Computed values

compound & space group & case & theory & remark & result & observed \\
\hline
Ba$_6$Cm$_2$Mo$_3$O$_{18}$ & P$\bar{1}$, triclinic & - & r²SCAN+U & - & energy above competing phases 27 meV/atom & - \\
LaBi$_7$Se$_{12}$ & P2$_1$/m, monoclinic & - & r²SCAN+rVV10 & - & shear modulus 17 GPa; Young's modulus 43 GPa & - \\
Sc$_4$Hf$_2$Ta$_4$SnC$_8$ & P2/m, monoclinic & compare: mixture & PBEsol against the same mixture relaxed again & - & energy in PBEsol above the mixture of its competing phases 59 meV per atom & - \\
ordered GaSe$_{0.5}$S$_{0.5}$ & P6$_3$mc, hexagonal & - & HSE06 & - & theoretical band gap 2.11 eV & - \\
NaPd$_3$Ge$_2$ & Imma, orthorhombic & (101)-oriented surface & r2SCAN & - & work function 4.61 eV & - \\
Sc$_3$Hf$_4$Ge$_6$Te & Pmmn, orthorhombic & - & r²SCAN+rVV10 & - & volume 19.2 Å³ per atom & - \\
PaPt & Cmcm, orthorhombic & - & r2SCAN & - & theoretical band gap 0.00 eV & - \\
Cu2SiSe3 & Cc & - & r2SCAN & - & volume 20.7 Å³ per atom & - \\
Al$_2$Zr$_2$P$_2$F$_7$ & I4/mmm, tetragonal & - & r2SCAN & - & volume 14.4 Å³ per atom & - \\
LiGdHg$_2$Cd$_{12}$S$_{16}$ & I$\bar{4}$2m, tetragonal & - & r²SCAN+rVV10 & - & formation energy -0.83 eV per atom & - \\
Ca$_4$SiTe$_2$ & I$\bar{4}$2d, tetragonal & - & r²SCAN+rVV10 & - & volume 28.8 Å³ per atom & - \\
Pd$_3$In$_2$ & P$\bar{3}$m1, trigonal & - & r2SCAN & - & magnetic moment 0.00 μB per atom & - \\
LaYNiGa$_2$ & Cmcm, orthorhombic & - & r2SCAN & - & theoretical band gap 0.00 eV & - \\
Rb$_3$CoSe$_3$ & Cmce, orthorhombic & (100)-oriented surface & r²SCAN+rVV10 & - & surface energy 0.22 J/m² & - \\
lead(II) oxide & P4$_2$/mcm, tetragonal & - & HSE06 & - & theoretical least direct gap 1.08 eV & PbO (P4/nmm): smallest direct gap = 2.84 eV (300 K, optical absorption) \\
SrLaSnSbO$_7$ & Imma, orthorhombic & - & r2SCAN & - & shear modulus 89 GPa; Young's modulus 225 GPa & - \\
Ra$_2$ZnTeO$_6$ & R$\bar{3}$m, rhombohedral & - & r2SCAN & - & formation energy -2.14 eV per atom & - \\
Li$_2$BeZnGa$_2$As$_4$ & P$\bar{4}$m2, tetragonal & - & r²SCAN+rVV10 & - & formation energy -0.49 eV per atom & - \\
Aurivillius-phase calcium bismuth titanate & Cmc2$_1$, orthorhombic & - & HSE06 & - & theoretical band gap 3.95 eV & band gap = 3.36 eV \\
Sc$_2$ZrTa$_2$C$_4$ & R$\bar{3}$m, rhombohedral & - & r2SCAN & - & shear modulus 111 GPa; Young's modulus 276 GPa & - \\
Ag$_2$ZnBr$_2$Cl$_2$ & F$\bar{4}$3m, cubic & - & r²SCAN+U, scaled to measurement & - & energy of Mn²⁺'s emission from r2SCAN+U 2.51 eV & - \\
K$_2$CuVSe$_4$ & Fddd, orthorhombic & - & r²SCAN+rVV10 & - & theoretical band gap 1.17 eV & - \\
MoOsB$_2$ & Pmc2$_1$, orthorhombic & - & r2SCAN & - & density 12.67 g/cm³; energy above competing phases 223 meV/atom; cohesive energy 6.70 eV/atom; states at Fermi level 0.48 per eV per atom & - \\
Ba3Sr3ScInIr2O12 & R32 & (11-20) surface & r2SCAN & - & surface energy 0.90 J/m² & - \\
defect chalcopyrite zinc indium telluride & - & - & r²SCAN+rVV10 & - & bulk modulus 32 GPa & - \\
MgBe$_3$Te$_4$ & P6$_3$mc, hexagonal & - & HSE06 & - & theoretical band gap 3.00 eV & - \\
Sr$_4$Ga$_2$O$_6$Te & I4/mmm, tetragonal & - & r²SCAN+rVV10 & - & shear modulus 58 GPa; Young's modulus 145 GPa & - \\
B5C6N5 & Cm & - & r²SCAN+rVV10 & - & energy above competing phases 35 meV/atom; cohesive energy 7.20 eV/atom; states at Fermi level 0.03 per eV per atom & - \\
Ti$_2$Nb$_4$Cd$_4$Al$_2$C$_3$ & R$\bar{3}$m, rhombohedral & (0001)-oriented surface & r2SCAN & on (0001), next to Cd & energy of H2's fragments side by side in r2SCAN 0.95 eV & - \\
Hf$_2$S$_3$ & C2/m, monoclinic & neutral S monovacancy, S-rich & r2SCAN & - & formation energy 4.08 eV & - \\
Al2Te2S & Cc & - & HSE06 & - & theoretical least direct gap 3.25 eV; theoretical band gap with spin-orbit coupling 2.97 eV & - \\
Al$_4$SiO$_8$ & C2/m, monoclinic & - & HSE06 & - & theoretical least direct gap 6.68 eV & Al4SiO8 (mullite, Pbam): band gap = 7.7 eV (single crystal, electron energy loss) \\